Crystal  Space group  Case  Theory  V/N [A^3/atom]  experiment
orthorhombic TlF (thallium(I) fluoride)  No. 63  -  rev-vdW-DF2  22.8  TlF (Pma2): volume = 20.52 Å³/atom (diffraction)
rock salt indium(III) phosphide  -  -  r²SCAN  20.8  InP (F-43m): volume = 25.41 Å³/atom (diffraction)
orthorhombic V2B3  No. 63  -  MACE-MPA-0 (machine-learned potential)  8.4  volume = 8.41 Å³/atom (diffraction)
tetragonal Mn4Al2InGa  No. 123  superlattice with 2/2 periodicity  rVV10  14.3  -